When lanthanum titanium nitride (LaTiN2) (space group P4/nmm, No. 129) is calculated with r2SCAN+rVV10, the net magnetization is 0.00 μ_B/atom.
When thulium tantalum boride (TmTa3B8) (space group P6/mmm, No. 191) is calculated with isotropic Eliashberg theory in r2SCAN, the isotropic Eliashberg T_c is 0.9 K.
When LiGa4As3Te2 (space group I-4m2) is calculated with r2SCAN+rVV10, the formation energy per atom is -0.53 eV per atom.
We ran r2SCAN on the (10-10) surface plane of indium nitride (InN) (space group P63mc, No. 186) and found that its surface energy γ is 1.78 J/m^2.
We ran r2SCAN on the (10-11) surface of Hf4SeS3 (space group P-6m2) and found that its surface energy γ is 1.57 J/m^2.
When zirconium tantalum boride (ZrTaB4) (space group R-3m, No. 166) is calculated with the Boltzmann equation for a metal (r2SCAN, scaled by Ziman's formula, with PBEsol's spin-orbit correction), the r2SCAN Ziman electron-phonon resistivity at 77 K, SOC-corrected where applicable is 0.67 uOhm cm.
We ran a learned potential, on a structure that the potential relaxed and DFT didn't on GaBa5Sb2N2 (space group P4/mmm, No. 123) and found that its V_MLIP (MLIP-relaxed geometry, not DFT-relaxed) is 29.42 Å³/atom, its energy of formation ΔE_f from a machine-learned interatomic potential at the geometry optimized with that potential rather than DFT is -0.881 eV per atom and its energy relative to competing phases from a machine-learning potential, on a geometry optimized with the potential but not with DFT is 107 meV per atom.
We ran r2SCAN+U on calcium vanadium oxide (CaV2O4) (space group P2/c, No. 13) and found that its largest atom-resolved magnetic moment is 1.47 μ_B, its μ_0M is 0.00 T and its min(E_non-FM) − E_FM is -65 meV per magnetic atom. Experiment gives CaV2O4 (antiferromagnetic low-temperature phase, P21/c) an ordered moment of 1.06 μB (for V, neutron powder diffraction).